We ran revTPSS on TiSi3O8 [C2/m] and found that its hole mass (harmonic mean over directions) is 1.418 m_e.

When AlB3P4 [Imm2] is calculated with HSE06@PBE, the computed smallest direct gap is 1.531 eV.

When O6Pb2TiZr [I4mm] (+2.4% uniaxial strain along [001]) is calculated with PET-MAD-S 1.6+D3(BJ) (machine-learned potential), the volume is 13.5 Å³/atom.

We ran WC on Co3F8Li4O [Cm] (+1% biaxial strain in the (100) plane) and found that its largest spin moment on one atom is 2.674 μB.

When IrPt [Pm-3m] is calculated with DFT-PBEsol, the density is 21.67 g/cm³, the mean distance to the nearest neighbour is 2.681 Å, the lattice constant a is 3.096 Å and the mean distance from the Ir site to its 8 nearest neighbours is 2.681 Å.

We ran PET-OMat-S (machine-learned potential) on a 2D sheet of AlN (-0.8% biaxial strain in its plane) and found that its energy relative to the unstrained cell is 3.533 meV/atom and its mean in-plane stress, positive in tension is -1.700 N/m.

Experiment gives O4TaY (phase not stated) an optical gap of 5.1 eV (undoped, absorption and luminescence spectra). We ran HSE06@PBE on O4TaY [P21] (-2% biaxial strain in the (001) plane) and found that its computed band gap is 5.17 eV.

We ran rev-vdW-DF2 on In2SeTe [P-6m2] (+1.5% biaxial strain in the (0001) plane) and found that its energy relative to the unstrained cell is 2.801 meV/atom and its mean in-plane stress, positive in tension is 0.894 GPa.

We ran PET-OMat-S (machine-learned potential) on CNbSiTa [R3m] and found that its elastic constant C44 is 23.68 GPa, its Poisson's ratio (Hill average) is 0.402, its longitudinal speed of sound in a polycrystal is 5.100 km/s, its transverse speed of sound in a polycrystal is 2.062 km/s and its elastic Debye temperature is 286.6 K.

Measurements on O3PbSn (Fd-3m) find a band gap of 2.8 eV (powder, UV-vis diffuse reflectance). We ran GW (G0W0 from PBE) on cubic perovskite O3PbSn and found that its computed band gap is 2.18 eV.

We ran DFT-PBE on CoCu2Ti [P4mm] (at 4.5 GPa) and found that its density of states at the Fermi level is 0.454 states/eV per atom.

We ran rev-vdW-DF2 on Br2Ni2OS [Pmm2] and found that its formation energy is -0.54 eV/atom.